We ran PBEsol on CsCl-type RuAl (under 2.5 GPa) and found that its lattice parameter a is 2.965 Å, its mass density is 8.160 g/cm3, its average nearest-neighbor distance is 2.567 Å, its shortest Al–X distance (X in the first shell) is 2.567 Å, its maximum distance from Al to its first-shell neighbors is 2.567 Å and its volume change is -1.105 %. When RuAl (Pm-3m) at ambient pressure is measured, a = 2.992 Å (diffraction). When RuAl (CsCl type (B2), Pm-3m) at ambient pressure is measured, the density is 7.87 g/cm³ (theoretical density).
We ran PBE on SnS (P4₂/mmc) (remark: doubtful: it includes the strain energy of another functional's geometry) and found that its formation energy from the elements is -0.14 eV/atom. As measured, SnS (Pnma) has a formation enthalpy of -23 kcal/mol, or -0.499 eV/atom.